Computed values

Q: What does hybrid DFT (HSE06) give for CsLa5Te8 (space group C2/m)?
A: The calculated band gap is 1.87 eV.

Q: What does hybrid DFT (HSE06) give for Rb2KMoO3F3 (space group R3)?
A: The calculated band gap is 5.52 eV.

Task: estimate the DD-r²SCANH with spin-orbit coupling result for sulvanite-type copper tantalum sulfide (space group P-43m).
Answer: calculated band gap 3.15 eV
Measurements on it find an optical gap of 2.7 eV (at an unstated temperature, by optical absorption).

Task: estimate the hybrid DFT (HSE06) result for Li2TlAlS4 (space group I-4).
Answer: calculated band gap 3.15 eV

Q: What does hybrid DFT (HSE06) give for NaPt2Se3 (space group P63mc)?
A: The calculated band gap is 1.72 eV.

Task: estimate the GW (G0W0@r²SCAN) result for LiZn2BO4 (space group Pc).
Answer: calculated band gap 5.64 eV

Task: estimate the DD-r²SCANH result for LiTi2(PO4)3 (space group R-3c).
Answer: calculated band gap 5.71 eV

Q: What does hybrid DFT (HSE06) give for lanthanum scandium oxide (LaScO3) (space group Imma)?
A: The calculated band gap is 5.57 eV.
When LaScO3 (Pnma) is measured, the band gap is 6.0 eV (onset of optical conductivity).

Q: What does hybrid DFT (HSE06) give for AcBiOS2 (space group C2/m)?
A: The calculated band gap is 1.47 eV.

Task: estimate the hybrid DFT (HSE06) result for Cs2NaCoF6 (space group Fm-3m).
Answer: calculated band gap 4.16 eV

Task: estimate the hybrid DFT (HSE06) result for Cs2Sr(N3)4 (space group Cmcm).
Answer: calculated band gap 5.21 eV

Q: What does DFT (r2SCAN) give for Na2C2O4 (space group P21/c)?
A: The calculated band gap is 3.87 eV.